formula & symmetry & system & functional & result & expt. \\
\hline
Na2GeO3 & Cmc21 & - & PBEsol & density 3.306 g/cm³; mean distance to the nearest neighbour 1.933 Å; lattice constant a 10.88 Å; lattice constant b 6.262 Å; lattice constant c 4.912 Å; mean distance from the Na site to its 4 nearest neighbours 2.342 Å & density 3.31 g/cm³ (295 K), a = 10.85, b = 6.21, c = 4.91 Å (diffraction, on the paper's own axes) \\
ordered Mg0.5Zn0.5O & P-4m2 & - & MACE-MPA-0 (machine-learned potential) & formation energy -2.17 eV per atom & - \\
TiVO4 & Pmc21 & +2% biaxial strain in the (001) plane, other dimensions held & MACE-MPA-0 (machine-learned potential) & energy relative to the unstrained cell 4.662 meV/atom; mean in-plane stress, positive in tension 3.274 GPa & - \\
Mn6Ga2CN & P4/mmm & [001] axis strained uniaxially by -1.5% & PET-OMat-S (machine-learned potential) & volume 10.8 Å³ per atom & - \\